| formula | space group | system | functional | remark | result | observed |
|---|---|---|---|---|---|---|
| NbTa2Si6 | C222, No. 21 | on the lattice of NbV2Si6 | BLYP | - | density of states within about 0.2 eV of the Fermi level 0.352 states/eV per atom | - |
| Y8O8STe3 | P4/mmm | - | PBEsol | - | energy of formation -3.1 eV per atom | - |
| 2H-silver gallium oxide | P63/mmc, No. 194 | -2.4% biaxial strain in the (0001) plane | PBE | - | energy relative to the unstrained cell 13.71 meV/atom; mean in-plane stress, positive in tension -7.360 GPa | - |
| Mn6Ni6C | Fd-3m | - | PBE | - | volume 12 Å³ per atom | - |
| ordered Mg0.5Hg0.5O | P3m1, No. 156 | - | LDA | - | energy of formation -1.7 eV per atom | - |
| ordered In0.75Ga0.25Se | Cm, No. 8 | +3.6% uniaxial strain along [010] | PBE+D3(BJ) | doubtful: the gap is so narrow that the bands may be crossed or inverted | theoretical band gap 0.1 eV | - |
| Pb6S5Se | P-3m1, No. 164 | - | PBEsol | - | volume 26 Å³ per atom | - |
| CoFeB | Ima2, No. 46 | - | PBEsol | - | lattice constant a 4.147 Å; lattice constant b 4.976 Å; lattice constant c 4.968 Å; density 8.136 g/cm³; mean distance to the nearest neighbour 2.104 Å; shortest distance from B to its first shell of neighbours 2.074 Å | - |
| LuOs3B2 | P6/mmm | -0.8% biaxial strain in the (10-10) plane | PBE | - | theoretical band gap 0.0 eV | unstrained LuOs3B2 (P6/mmm): band gap = 0 eV (a metal, no gap) |
| ordered Cd0.5Zn0.5S0.125Te0.875 | Cm, No. 8 | +1% biaxial strain in the (100) plane | MACE-MPA-0+D3(BJ) (machine-learned potential) | - | volume 31 Å³ per atom | - |
| NbRu | R-3m, No. 166 | - | PBE+SOC | - | energy of formation 0.1 eV per atom | - |
| Si2CO6 | C2, No. 5 | -2.4% uniaxial strain along [010] | PBE+D3 | - | mean electron mass 0.54 electron masses | - |
| ordered Hf0.75Ti0.25O2 | P-43m, No. 215 | - | PBE | - | bulk modulus 225 GPa | - |
| MnCd | Pm-3m, No. 221 | - | PBE | - | density of states within about 0.4 eV of the Fermi level 0.647 states/eV per atom; largest spin moment on one atom 3.731 μB | - |
| IrCo3Si4 | R3 | +1% uniaxial strain along [0001] | r²SCAN | - | volume 11 Å³ per atom | - |
| Ti4Pt3NiGe4 | R3m | -1.5% biaxial strain in the (0001) plane | r²SCAN | - | hole mass (harmonic mean over directions) 0.737 m_e; energy relative to the unstrained cell 7.692 meV/atom; mean in-plane stress, positive in tension -4.768 GPa | - |
| Fe3Al (triiron aluminide) | Fm-3m, No. 225 | at 2.5 GPa | r²SCAN | doubtful: the average over energy may be far from the value at the Fermi level itself, and can even change the other way | density of states within about 0.2 eV of the Fermi level 0.947 states/eV per atom; spin polarisation near the Fermi level -63.82 % | - |
| Na4SnS4 | P-421c | -2% uniaxial strain along [110] | LDA | - | theoretical smallest direct gap 2.030 eV | - |
| ordered Cd0.75Zn0.25Se0.5Te0.5 | P3m1, No. 156 | - | Stillinger-Weber (force field) | - | bulk modulus 49 GPa | - |
| Co2TiAg | Pmm2, No. 25 | - | PBEsol | - | net moment 0.3 μB per atom | - |
| TaV3O8 | Cmmm, No. 65 | - | PBE | doubtful: it includes the strain energy of another functional's geometry | energy of formation -2.6 eV per atom | - |
| rock-salt TiN | Fm-3m | - | PBE | without LO-TO splitting | top optical phonon 506 cm⁻¹ | - |
| CoNb3S6 | P6322, No. 182 | -3% biaxial strain in the (0001) plane | SevenNet-0 (machine-learned potential) | - | energy relative to the unstrained cell 24.04 meV/atom; mean in-plane stress, positive in tension -8.084 GPa | - |
| In2GaP2As | P3m1, No. 156 | - | r²SCAN | - | elastic constant C33 141.4 GPa; elastic constant C44 31.85 GPa; Poisson's ratio (Hill average) 0.273; Vickers hardness (empirical estimate) 5.541 GPa; longitudinal speed of sound in a polycrystal 4.911 km/s; transverse speed of sound in a polycrystal 2.743 km/s | - |
| Ni2MgGe | Fm-3m, No. 225 | - | MACE-MPA-0 (machine-learned potential) | - | lowest optical phonon at the zone centre (negative if imaginary) 127.5 cm⁻¹ | - |
| Sn2CO2 | I-4m2, No. 119 | - | SevenNet-l3i5 (machine-learned potential) | - | volume 15 Å³ per atom | - |
| GeBi2Sb2Te7 | P3m1, No. 156 | +2% biaxial strain in the (0001) plane, other dimensions held | LDA | doubtful: the gap is so narrow that the bands may be inverted | hole mass (harmonic mean over directions) 0.074 m_e | - |
| Fe2O3 (ferric oxide) | R-3c, No. 167 | -3% biaxial strain in the (0001) plane, other dimensions held | PET-OMat-S (machine-learned potential) | - | energy relative to the unstrained cell 29.01 meV/atom; mean in-plane stress, positive in tension -15.51 GPa | - |
| NiBi4 | P4/nbm, No. 125 | - | r²SCAN | - | density of states at the Fermi level 0.458 states/eV per atom | - |
| MoTe2 (molybdenum ditelluride) | - | freestanding sheet | r²SCAN | - | work function 4.7 eV | - |
| ordered In0.25Ga0.75S | P3m1, No. 156 | - | LDA | - | mean electron mass 0.16 electron masses | - |
| Cr (chromium) | Fm-3m, No. 225 | - | PBEsol | - | density of states within about 0.2 eV of the Fermi level 1.772 states/eV per atom; mean Fermi velocity 3.296 10⁵ m/s; energy relative to the bcc structure 408.3 meV/atom | - |